Computed values

Calculations on SrPd2SiP (I4mm, no. 107) (cell parameters taken from SrPd2GeP) with r2SCAN yield a theoretical Eg of 0.0 eV. Calculations on calcite (calcium carbonate) ((10-10) in-plane biaxial strain of +2.25%) with r2SCAN yield a theoretical Eg of 5.6 eV. Calculations on Al2Ni3As (R-3m) (on the lattice of Mg2Ni3As) with HSE06 yield a theoretical Eg of 0.0 eV. With HSEsol, we obtain for MgRuAs (P4/nmm, no. 129) a theoretical Eg of 0.0 eV. Calculations on Hf2SbAsBi2 (P4mm) with LDA yield a theoretical Eg of 0.0 eV. Calculations on barium metasilicate (BaSiO3) (R-3m, no. 166) with M05-2X yield a theoretical Eg of 9.1 eV. With r2SCAN, we obtain for Pt4SiGe3 (Cm, no. 8) a theoretical Eg of 0.0 eV. With r2SCAN, we obtain for PbSnSeTe (R3m) (remark: doubtful: the cell's symmetry or starting geometry may have kept it from a lower structure) a theoretical Eg of 0.4 eV. With PBEsol+DMFT, we obtain for GdCoGe3 (Fmm2, no. 42) (remark: 4f levels left out) a theoretical Eg of 0.0 eV. Calculations on InGa2SbAs2 (Cm, no. 8) with LDA yield a theoretical Eg of 0.0 eV. With r²SCAN0, we obtain for InAl5N6 (R3, no. 146) a theoretical Eg of 5.3 eV. Calculations on HfSi2O6 (Cm, no. 8) with r2SCAN yield a theoretical Eg of 3.4 eV. Calculations on 2H-SiC (P63mc) (+2.25% shear strain between [11-20] and [1-100]) with DD-RSH-CAM yield a theoretical Eg of 3.4 eV. Measurements on unstrained SiC (P63mc) find a band gap of 3.33 eV (optical). Calculations on BaMgAl (I4/mmm) (+2% uniaxial strain along [110], other dimensions held) with HSEsol yield a theoretical Eg of 0.0 eV. With DD-RSH-CAM, we obtain for KBa2O6I (Fm-3m) a theoretical Eg of 7.2 eV. With r2SCAN, we obtain for 4H-germanium (P63/mmc, no. 194) ((11-20) in-plane biaxial strain of +3.6%) a theoretical Eg of 0.0 eV. Calculations on YSc2AlN4 (R-3m, no. 166) with HSE06 yield a theoretical Eg of 1.1 eV. Calculations on Ca2ZnN2 (C2/m, no. 12) with r2SCAN yield a theoretical Eg of 0.8 eV. When Ca2ZnN2 (I4/mmm) is measured, the optical gap is 1.6 eV (roughly, an indirect gap, at 300 K, by diffuse reflectance, on a polycrystal). Calculations on monoclinic digallium trisulfide (uniaxially strained by -1% along [010]) with HSE06 yield a theoretical Eg of 2.9 eV. In experiments on unstrained Ga2S3 (Cc), the band gap is 3.4 eV. Calculations on Mg4PdTl (I422, no. 97) with LDA yield a theoretical Eg of 0.0 eV. Calculations on CaMo2O5 (P21/m, no. 11) ((100) in-plane biaxial strain of +1.5%) with PBEsol+DMFT yield a theoretical Eg of 0.0 eV. With HISS+SOC, we obtain for Ca4Cd4SiGe3 (I4mm, no. 107) a theoretical Eg of 0.0 eV. Calculations on GeSn9 (R3m, no. 160) ((0001) in-plane biaxial strain of +1.5%) with HISS yield a theoretical Eg of 0.0 eV. Calculations on ScZrP2 (I41/amd) with HSE06 yield a theoretical Eg of 0.0 eV.